Simulation summary

| formula | symmetry | system | theory | net magnetic moment μ [μ_B/atom] | measured |
|---|---|---|---|---|---|
| intermetallic FeIrNi | I4mm, tetragonal | - | LDA (VWN) | 0.8 | - |
| intermetallic TaVPt6 | Cmmm, orthorhombic | biaxially strained by +1.6% in the (001) plane | r2SCAN+D3(BJ) | 0.2 | - |
| FeB-type manganese monoboride | - | biaxially strained by -1% in the (100) plane | r2SCAN+rVV10 | 1.0 | MnB (Pnma): net moment 0.92 μB/atom (at 10 K, by vibrating-sample magnetometry, on a single crystal) |
| Mg3VO4 | P2/c | -3.6% biaxial strain in the (100) plane | r2SCAN+SOC | 0.0 | - |
| AcCuSO6 | P312, trigonal | - | DFT (PBEsol) | 0.2 | - |
| D022 VPt3 | - | uniaxially strained by -0.75% along [110] | SOGGA11 | 0.0 | unstrained VPt3 (I4/mmm): saturation moment per atom 0.025 μB (4.2 K, high-field magnetization to 150 kOe) |
| M'-type gadolinium tantalate | - | biaxially strained by +1% in the (001) plane | HSE06 hybrid DFT | 1.2 | unstrained GdTaO4 (C2/c): saturation moment per atom 1.147 μB (powder, saturating magnetisation at 2 K and 9 T) |
| lithium cobalt bromide (LiCoBr4) | I-4, tetragonal | - | DFT (PBEsol) | 0.0 | - |